Computed values

Within DFT (r2SCAN), Sc6AgIn5 (Cmmm) is found to have an elastic modulus c11 of 126 GPa, an elastic modulus c12 of 26.5 GPa, an elastic modulus c13 of 67.2 GPa, an elastic modulus c22 of 127 GPa, an elastic modulus c23 of 65.9 GPa and an elastic modulus c33 of 97.2 GPa.

Bi2InO6Sc (R3, #146) was studied in r2SCAN shifted to the HSE06 gap, where its static index of refraction (electronic only) equals 2.26, its high-frequency dielectric constant equals 5.11, its real part of the complex refractive index at 589 nm equals 2.34, its Δn (long-wavelength limit) equals 0.051, its birefringence at a wavelength of 589 nm equals 0.064 and its Abbe number equals 21.

Within r2SCAN+rVV10, K2Te6UY2 (C2/m, #12) is found to have a U–Te nearest-neighbor distance of 3.07 Å, an Y–Te nearest-neighbor distance of 3.08 Å and a K–Te nearest-neighbor distance of 3.49 Å.

Within DFT (r2SCAN), AgAlSr (P2_1/c, #14) is found to have a ΔE_f of -0.28 eV atom⁻¹.

Te4Zr5 (I4/m, #87) was studied in DFT (r2SCAN), where its mean Bader charge on zirconium atoms equals 1.02 e and its mean Bader charge on tellurium atoms equals -1.27 e.

iron iodate (Fe(IO3)3) (P6_3, #173) was studied in r2SCAN shifted to the HSE06 gap, where its refractive index perpendicular to the c axis at 589 nm equals 2.13 and its n (E ∥ c, λ = 589 nm) equals 1.94.

BaPdAl3 (Cmcm) was studied in DFT (r2SCAN), where its plasma energy ħω_p equals 3.60 eV, its root-mean-square Fermi velocity equals 5.41 ×10⁵ m/s, its figure of merit ρ_0λ equals 23.0 ×10⁻¹⁶ Ω m², its lowest plasma frequency ω_p equals 3.35 eV, its plasma frequency along the direction where it is highest equals 3.74 eV and its resistivity–mean free path product along the best axis equals 20.6 ×10⁻¹⁶ Ω m².

Within DFT (r2SCAN), Zr2CuIn (P4/mmm) is found to have an absorptive part of the interband relative permittivity at 0.5 eV of 68, an absorptive part of the interband relative permittivity at 0.75 eV of 62, an absorptive part of the interband relative permittivity at 1 eV of 41, an absorptive part of the interband relative permittivity at 1.25 eV of 36, an absorptive part of the interband relative permittivity at 1.5 eV of 23 and an absorptive part of the interband relative permittivity at 2 eV of 14.

CuGa4MnSc2 (Amm2, #38) was studied in DFT (r2SCAN), where its volume equals 16.4 Å³/atom.

Within DFT (r2SCAN), Ac2CdO6Tc (C2/m, #12) is found to have a volume of 14.3 Å³/atom.

As3LiO12Ti2 (R-3c, #167) was studied in DFT (r2SCAN), where its As–O nearest-neighbor distance equals 1.68 Å, its Ti–O nearest-neighbor distance equals 1.89 Å and its Li–O nearest-neighbor distance equals 2.20 Å.

Within r2SCAN+rVV10, C11H9BrN4S (Pc) is found to have a splitting of the top two valence bands of 0.00 eV.

CsYbSe2 (P63/mmc) was studied in r2SCAN+rVV10, where its fractional change in magnetic moment per fractional change in volume equals -0.05 and its incompressibility K equals 37.2 GPa. As measured, CsYbSe2 (P63/mmc) has a bulk modulus of 45.8 GPa (powder, 295 K, synchrotron XRD in a diamond anvil cell).

SrBi4Fe4TiO15 (Cm) was studied in r2SCAN+U, where its mean Bader charge on strontium atoms equals 1.64 e, its mean Bader charge on bismuth atoms equals 1.93 e, its mean Bader charge on iron atoms equals 1.87 e, its mean Bader charge on titanium atoms equals 2.31 e and its mean Bader charge on oxygen atoms equals -1.28 e.

Within r2SCAN+rVV10, C17H18BrO2P (P-1, #2) is found to have a volume of 9.7 Å³/atom.

Within DFT (r2SCAN), Zr3Ta (Pmmn) is found to have a real permittivity ε′ at 633 nm of -3.8 and an absorptive part ε_2 of the complex permittivity for 633 nm light of 18.

Sr2BiInO6 (Pn-3) was studied in hybrid DFT (HSE06), where its calculated smallest valence-to-conduction band separation at the same k-point equals 2.02 eV, its calculated electronic band gap E_g with SOC included equals 2.02 eV and its calculated E_g^dir (with SOC) equals 2.02 eV.

Within DFT (r2SCAN), Ca5Au2Zn (I4/mcm) is found to have a L* (CIELAB colour) of 89, a color coordinate a* of -1, a CIELAB yellow-blue coordinate b* of 1 and a C*_ab of 2.

Ga6Mg2Pd (C2/m, #12) was studied in DFT (r2SCAN), where its width of the hyperbolic frequency range equals 0.00 eV and its interband ε_2 averaged over 800–2500 nm equals 58.

FeLa2N3 (Immm, #71) was studied in DFT (r2SCAN), where its Fe–N nearest-neighbor distance equals 1.91 Å and its La–N nearest-neighbor distance equals 2.51 Å.

Within DFT (r2SCAN), NiPS (Pca2_1, #29) is found to have a P–S nearest-neighbor distance of 2.13 Å and a Ni–P nearest-neighbor distance of 2.29 Å.

Mg8PtCu2 (C2/m) was studied in DFT (r2SCAN), where its λ_dip (reflectance) equals 720 nm and its R at the reflectance dip equals 72 %.

Within DFT (r2SCAN), AlEr2 (Pnma, #62) is found to have an unscreened free-carrier plasma energy ħω_p of 2.62 eV, a minimum unscreened ħω_p over polarizations of 2.31 eV, an energy of the lowest-lying plasmon of 13.45 eV, a plasmonic FOM (−Re ε/Im ε) at 633 nm of 0.03, an absorptance averaged over the solar spectrum in the opaque limit of 43 % and a visible light transmittance of a 10 nm film of 26 %.

BiCl6Cs2Rb (P2_1/c, #14) was studied in r2SCAN+rVV10, where its mean atoms-in-molecules (AIM) basin volume for Cs equals 39.9 Å³, its mean atoms-in-molecules (AIM) basin volume for Rb equals 27.3 Å³, its mean atoms-in-molecules (AIM) basin volume for Bi equals 20.0 Å³ and its mean atoms-in-molecules (AIM) basin volume for Cl equals 37.0 Å³.

Pd14SnTi (P4/mmm, #123) was studied in DFT (r2SCAN), where its 400–700 nm absorption cross section per volume of a sphere in water in the small-particle limit equals 14 μm²/μm³ and its 700–1350 nm absorption cross section per volume of a sphere in water in the small-particle limit equals 3.3 μm²/μm³.

Within DFT (r2SCAN), Ag5In3 (Cmmm) is found to have an Ag 4d projected DOS at the Fermi level (states/eV per Ag atom) of 0.052, an In 5s projected DOS at the Fermi level (states/eV per In atom) of 0.14 and an In 5p projected DOS at the Fermi level (states/eV per In atom) of 0.41.

Within DFT (r2SCAN), Al2CTa3 (P4_132, #213) is found to have a Ta 5d projected DOS at the Fermi level (states/eV per Ta atom) of 0.44, an Al 3p projected DOS at the Fermi level (states/eV per Al atom) of 0.086 and a C 2p projected DOS at the Fermi level (states/eV per C atom) of 0.068.

Within DFT (r2SCAN), Ag5Se4Y (Immm, #71) is found to have an Ag 4d PDOS per atom integrated over occupied states of 9.9, a normalized first moment of the occupied Ag 4d projected density of states about the VBM of -4.00 eV, an Y 4d PDOS per atom integrated over occupied states of 1.8, a Se 4p PDOS per atom integrated over occupied states of 4.9 and a normalized first moment of the occupied Se 4p projected density of states about the VBM of -3.27 eV.

Ag3F8Hf (Pm-3m, #221) was studied in DFT (r2SCAN), where its mean atoms-in-molecules (AIM) basin volume for Ag equals 17.0 Å³, its mean atoms-in-molecules (AIM) basin volume for Hf equals 9.6 Å³ and its mean atoms-in-molecules (AIM) basin volume for F equals 12.5 Å³.

Within r2SCAN+U, CsPuCl4 (P21/c) is found to have an E_above_hull of 34 meV atom⁻¹ and a ρ of 4.10 g/cm3.

BiO5Sr2Zn (Cmc2_1, #36) was studied in DFT (r2SCAN), where its shear modulus equals 47.6 GPa, its tensile modulus equals 123 GPa, its Poisson's ratio equals 0.30, its ρ equals 6.77 g/cm3, its incompressibility K equals 96.9 GPa and its universal anisotropic index equals 0.49.

SY7 (Cmcm, #63) was studied in DFT (r2SCAN), where its magnetic moment equals 0.00 μB/atom.